DFT results

Fe4Se3S, atomically thin sheet by WC (remark: doubtful) => E_f -0.4 eV/atom
RuCoIrNiSi8 [Pmm2] by r2SCAN => E_f -0.4 eV/atom
CrFeTe2 [P-3m1] by LDA (remark: doubtful: it includes the strain energy of another functional's geometry) => E_f 0.2 eV/atom
Ti2Te2P [#166], atomically thin sheet, 1 monolayer by PET-MAD-S 1.6 (machine-learned potential) (remark: doubtful: it includes the strain energy of another functional's geometry) => E_f -1.0 eV/atom
CuGaI3Br [Cm] by PBE+D3(BJ) => E_f -0.6 eV/atom
SnGeSb2Te5 [#8] by LDA (remark: doubtful: it includes the strain energy of another functional's geometry) => E_f -0.1 eV/atom
Sn2PbS2Se [#63] by PBE => E_f -0.5 eV/atom
ScInSi2O7 [#5] by vdW-DF (remark: doubtful: it includes the strain energy of another functional's geometry) => E_f -2.7 eV/atom
CdSiCTe [#156] by PBEsol => E_f 0.7 eV/atom
Pt2Si [Pnma] by PBE (remark: doubtful: it includes the strain energy of another functional's geometry) => E_f -0.6 eV/atom; vs experiment: Pt2Si (I4/mmm): formation enthalpy = -190 kJ/mol (298.15 K, calorimetry)
BiSbSeTe2 [#8] by PET-OMAD-S (machine-learned potential) => E_f -0.2 eV/atom
V2NbTa2C5 [#71] by PBE => E_f -0.5 eV/atom